Simulation summary

Crystal & Symmetry & System & Functional & Remark & Result & observed \\
\hline
Ir5 V4 W1 & #123 & (110) face, 7.7-Å-thick slab & DFT-HSE06 & - & N(E) within ~0.2 eV of E$_F$ 0.805 states/eV per atom & - \\
Ca1 Ni1 Si2 & #63 & (001) face, 3.9-Å-thick slab & mBEEF & - & work function 3.81 eV & - \\
Sr3V2AsO7 & Cm & far pair & r2SCAN+D3(BJ)-ATM & - & net magnetic moment of the simulation cell (spin only) 2 μB; largest local magnetic moment (spin contribution) 0.391 μB & - \\
C2 Mo1 N2 Ru2 V5 & #5 & - & DFT-PBEsol & - & formation energy -0.48 eV/atom & - \\
Ag1 Fe2 Ga1 Te4 & #121 & substitutional Li impurity at the Fe site, sublattice concentration 1/8 & DFT-PBEsol & doubtful: the moment doesn't fit the electron count, so bands are partly filled on this k-mesh & N(E) within ~0.4 eV of E$_F$ 0.634 states/eV per atom; spin polarization around the Fermi energy -10.07 %; net magnetic moment of the simulation cell (spin only) 4.061 μB; largest local magnetic moment (spin contribution) 2.997 μB & - \\
Mn1 P1 Pd1 & #129 & - & HSE12s & - & magnetic moment per atom 0.98 μB per atom & - \\
Heusler TiCu$_2$In & - & neutral Cu on the Ti site, 32-atom supercell & DFT-PBEsol & - & N(E) within ~0.4 eV of E$_F$ 0.471 states/eV per atom & - \\
AgGaSe2 & P-4m2 & - & DFT (LDA) & - & average volume per atom 23.6 Å3/atom & AgGaSe2 (I-42d): volume 24.42 Å³/atom (diffraction) \\